At the r2SCAN+rVV10 with independent particles and HSE06's gap, where absorption reaches 1 per μm level, cubic ordered Hg0.75Zn0.25S (space group P-43m) (gap: HSE06, wavelength: 589, thickness: 500) shows a photon energy at α = 1 × 10⁴ cm⁻¹ of 1.06 eV.
According to r²SCAN, TaRu3 (space group P-6m2) has a G of 61 GPa and a Young's modulus E of 171 GPa.
According to r²SCAN, monoclinic Sc6Te2Se (space group C2/m) has a magnetization M of 0.00 μ_B/atom.
According to r²SCAN, the (110) surface plane of tetragonal ZnSb2O6 (space group P42/mnm) has a valence band maximum below the vacuum level of 7.60 eV.
At the r²SCAN level, the (01-18) surface of Nd3Th8 (space group R-3m) shows a surface energy γ of 1.05 J/m^2.
According to r2SCAN+rVV10, the (010) surface plane of monoclinic NaAsS2 (space group P21/c) has a valence band maximum below the vacuum level of 5.52 eV.
According to r²SCAN, tetragonal MnFe2Co3 (space group P4/mmm) has a volume per atom of 11.5 Å3/atom.
According to PBEsol+DMFT at 600 K with a fixed double counting, cubic Co2AlGe (space group Fm-3m) has a magnetic-ion contribution to the states at the poorer edge of the DMFT gap (0 if there is no gap or a wide band sets it) of 0.00 %.
According to HSE06, orthorhombic Sr3MnTiO7 (space group Cmcm) has a computed bandgap energy of 3.14 eV.
According to r2SCAN+rVV10, monoclinic HoBr3 (space group C2/m) has a volume per atom of 33.8 Å3/atom.
According to DFT (HSE06), triclinic CuVP2S6 (space group P1) has a bandgap of the HSE06 calculation used as input to G0W0 of 1.99 eV.
According to the RPA on the bulk modulus (on r2SCAN's orbitals), Fe3Al2Si3 (space group P-1) has a bulk modulus K calculated within the RPA of 165.6 GPa. When it is measured, the bulk modulus is 152 GPa (polycrystal, 98% dense, ultrasonic sound velocities).